With PBE+D3(BJ), we obtain for BiSbS₃ (R3m, rhombohedral) (under uniaxial strain of +3% in the [1-100] direction) a V/N of 24.7 A^3/atom.

Calculations on Sc₄In₃YN₈ (Pm, monoclinic) ((001) plane strained biaxially by +1.6%) with DFT (r2SCAN) yield an average electron effective mass of 0.47 mₑ.

Calculations on Sr₂RuSnO₆ (C2/m, monoclinic) ([010], [001] shear strain component = +4.5%) with DFT-PBEsol yield a net spin moment of 0.20 μ_B/atom.

Calculations on YIn₂AlN₄ (I4/mmm, tetragonal) with PET-OMAD-S (machine-learned potential) yield a single-crystal elastic constant C44 of 132.6 GPa.

With HSE06@PBE, we obtain for K2SbNbO6 (P4/mmm) a calculated band gap of 2.20 eV.

With DFT-PBE, we obtain for MgHfN₂ (I-42d, tetragonal) a calculated band gap of 2.50 eV.

Calculations on Sr₂TiNbO₆ (P4/mmm, tetragonal) with DFT (LDA) yield a single-crystal elastic constant C33 of 404.7 GPa, a single-crystal elastic constant C44 of 95.34 GPa, a Hill-averaged Poisson ratio of 0.263, a polycrystalline P-wave velocity of 7.950 km s⁻¹, a transverse sound velocity v_t of the polycrystalline aggregate of 4.511 km s⁻¹ and a Debye temperature from elastic wave velocities of 649.8 K.

With DFT-PBE, we obtain for PbPSe₃ (P2₁/c, monoclinic) a calculated E_g^dir of 1.835 eV.

With MS2, we obtain for CuGaS2 (P63/mmc) a calculated band gap of 0.81 eV. In experiments on CuGaS2 (chalcopyrite, I-42d), the band gap is 2.43 eV.

With mBJ, we obtain for KAuSeO₆ (P312, trigonal) (12 GPa) an average electron effective mass of 2.36 mₑ.

Calculations on full-Heusler TiFe₂Sn ((001) in-plane biaxial strain of +1%, no out-of-plane cell relaxation) with DFT-PBE (remark: doubtful) yield a D(E) averaged from about 0.2 eV below to about 0.2 eV above E_F of 0.139 states/eV per atom.

Calculations on LaIr₃Ge₂ (P6/mmm, hexagonal) (under uniaxial strain of +3% in the [1-100] direction) with DFT-PBE yield a calculated band gap of 0.00 eV.

Calculations on Cd₂CuO₃ (Immm, orthorhombic) ((100) plane strained biaxially by -0.5%) with DFT-PBE yield a calculated band gap of 0.00 eV.

Calculations on HgZn₂PBi (P4mm, tetragonal) with PET-OMat-S (machine-learned potential) (remark: doubtful: it includes the strain energy of another functional's geometry) yield a formation enthalpy of 0.12 eV/atom.

Calculations on Zr2Ag (I4/mmm) (+2% uniaxial strain along [100]) with MACE-MPA-0 (machine-learned potential) yield a strain energy per atom of 1.823 meV/atom and a σ (uniaxial, tension positive) of 1.385 GPa.

Calculations on Cs₂TiF₆ (P-3m1, trigonal) (using the Tl₂TiF₆ cell parameters) with HSEsol yield a calculated E_g^dir of 6.962 eV.

With DFT-PBEsol, we obtain for NaCl-type LaAs a length of lattice vector a of 6.110 Å, a density of 6.226 g/cm3, an average distance from each atom to its closest neighbor of 3.055 Å and a minimum distance from La to any other atom of 3.055 Å. When it is measured, a = 6.13 Å (NaCl type (B1)).

With DFT-PBEsol, we obtain for InAl₅Sb₆ (P3m1, trigonal) a formation enthalpy of -0.09 eV/atom.

With DFT (LDA), we obtain for Mn3Ge (Pm-3m) (remark: doubtful: it includes the strain energy of another functional's geometry) an energy difference ΔE with respect to the P63/mmc phase of 42.65 meV/atom.

With HSE06+D3(BJ)-ATM, we obtain for MgScGaSnN₄ (Pm, monoclinic) ((100) plane strained biaxially by +2.4%) a calculated E_g^dir of 2.306 eV.

Calculations on GeSi₃C₃Sn (P3m1, trigonal) (under uniaxial strain of -0.5% in the [1-100] direction) with DFT-PBEsol (remark: doubtful) yield a cell length c of 11.47 Å and a shortest bond length from Ge to its first coordination sphere of 2.286 Å.

With DFT (LDA), we obtain for S (P3₂21, trigonal) ((0001) plane strained biaxially by +0.75%) a calculated E_g^dir of 1.966 eV.

With DFT (r2SCAN), we obtain for Pb₂ZrHfO₆ (R3m, rhombohedral) (under uniaxial strain of +1.6% in the [0001] direction) an average electron effective mass of 0.37 mₑ.

With DFT-PBEsol, we obtain for MnFePdNi₅ (Immm, orthorhombic) a D(E) averaged from about 0.2 eV below to about 0.2 eV above E_F of 0.760 states/eV per atom, a spin polarisation of the electronic states near the Fermi level of -35.30 %, a G_VRH of 105.8 GPa, an E_VRH of 271.8 GPa, a maximum atom-resolved spin moment of 3.197 μB and a Hill-averaged Poisson ratio of 0.285.